DFT results

Formula; Symmetry; System; Method; Remark; Result; observed
orthorhombic calcium magnesium silicide; Pnma; uniaxially strained by +2.4% along [001]; DFT-HSE06; doubtful: the step to a band edge, which was taken from another method's bands, may not hold here; calculated minimum direct band gap 0.491 eV; unstrained CaMgSi (Pnma): band gap 0.26 eV (photoemission)
monoclinic Mg2ZnCl6; C2/m; -; PBE+D3(BJ); -; V/N 21.8 Å3/atom; -
rhombohedral Pb3CdSSe3; R3m; -; DFT-PBE; -; "directionally averaged hole effective mass (harmonic mean) 0.222 m_0; G_VRH 21.79 GPa; VRH-averaged elastic modulus E 57.31 GPa; C11 78.26 GPa; C12 39.36 GPa"; -
orthorhombic WTaAl4; Imma; -; DFT (LDA); -; density of states within about 0.4 eV of the Fermi energy 0.565 states/eV per atom; -
tetragonal BaPbRu2O6; P42/mcm; -; DFT-PBEsol; -; ΔE_f -1.41 eV/atom; -
Ga3P2As; P3m1; +0.75% uniaxial strain along [0001]; PET-OMat-S (machine-learned potential); -; lowest ω_opt(Γ) (< 0 if imaginary) 61.74 cm-1; -
rhombohedral TeSO6; R-3; -; DFT-PBE; -; calculated VBM–CBM gap 1.42 eV; -
cubic scandium mononitride; -; (001) plane strained biaxially by +0.8%; DFT-PBEsol; -; "density of states within about 0.2 eV of the Fermi energy 0.030 states/eV per atom; strain energy 1.935 meV per atom; direction-averaged in-plane stress σ_ip (positive for tension) 3.645 GPa"; -
trigonal CdZnSe2; P3m1; -3% uniaxial deformation along [1-100], cell otherwise fixed; DFT-PBEsol; -; "average nearest-neighbor distance 2.469 Å; minimum first-shell coordination distance d_min of Cd 2.579 Å; longest Cd–neighbour distance in the first coordination sphere 2.603 Å"; -
trigonal Pt5SSe6Te3; P3m1; (0001)-plane biaxial strain: +1%, cell clamped out of plane; optB88-vdW; -; density of states within about 0.4 eV of the Fermi energy 0.344 states/eV per atom; -
Cs3Ca2Cl7; I4/mmm; on the lattice of Rb3Ca2Cl7; DFT (LDA); doubtful; directionally averaged hole effective mass (harmonic mean) 2.101 m_0; -
monoclinic TaNbBi2O10; Pm; lattice parameters set to TaNbV2O10 values; DFT-HSE06; -; calculated VBM–CBM gap 2.01 eV; -